GGA-PBEsol predicts that PtNb₄ (C2/m) has a lowest optical phonon frequency at Γ (imaginary shown as negative) of 75.15 cm-1. r2SCAN+D3(BJ)-ATM predicts that AlN (Fm3̄m) ((001) in-plane biaxial strain of -1.2%) has a strain energy of 4.048 meV atom⁻¹ and an average of the two in-plane principal stresses (tension taken as positive) of -6.798 GPa. LDA gives 2H-AlAgO₂ (ε_[0001] = +3%, uniaxial) a V/N of 10.9 Å3/atom. When unstrained AlAgO2 (P63/mmc) is measured, the volume is 11.09 Å³/atom (diffraction). PBEsol+DMFT predicts that IrRuSrO₆ (P312) has a largest persistent d-electron local moment in the paramagnet of 0.716 μ_B, a maximum equal-time d-shell moment of 1.740 μ_B and a quasiparticle mass enhancement factor m*/m_b of 1.583. PET-OMat-S (machine-learned potential) gives CrHfWN3 (P3m1) an elastic constant C11 of 499.6 GPa, an elastic constant C12 of 129.1 GPa, an elastic constant C13 of 124.4 GPa, an elastic constant C33 of 563.0 GPa and an elastic constant C44 of -150.0 GPa. SevenNet-l3i5 (machine-learned potential) gives CuKO (I4/mmm) (+3% (001) biaxial strain, out-of-plane dimension fixed) (remark: without LO-TO splitting) a highest phonon wavenumber at q = 0 (without LO–TO splitting) of 543 cm-1. LDA predicts that Zr5Sn (Cmmm) (remark: doubtful: it includes the strain energy of another functional's geometry) has a formation energy of -0.25 eV atom⁻¹. GGA-PBEsol predicts that AlGa₄In₂Sb₇ (Imm2) has a V/N of 30.3 Å3/atom. r²SCAN predicts that PdFeRe (P3m1) (remark: not the ground state; doubtful) has a lowest optical phonon frequency at Γ (imaginary shown as negative) of 78.30 cm-1. r²SCAN gives chalcopyrite SnZnAs₂ (I4̄2d) (ε_[001] = -0.8%, uniaxial) a lowest optical phonon frequency at Γ (imaginary shown as negative) of 65.60 cm-1. GGA-PBEsol predicts that InCuC₄N₄ (P4̄3m) has a lowest optical phonon frequency at Γ (imaginary shown as negative) of 63.65 cm-1, a mean high-frequency relative permittivity of 2.771, a n_avg (long-wavelength limit, mean over directions) of 1.665 and a Δn (n_e − n_o) of 0.000. PET-OMAD-S+D3(BJ) (machine-learned potential) predicts that Zn2STe (P-4m2) (+1.6% uniaxial strain along [001], other dimensions held) has a strain energy of 1.648 meV atom⁻¹ and a stress along the uniaxial loading direction (positive for tension) of 1.436 GPa.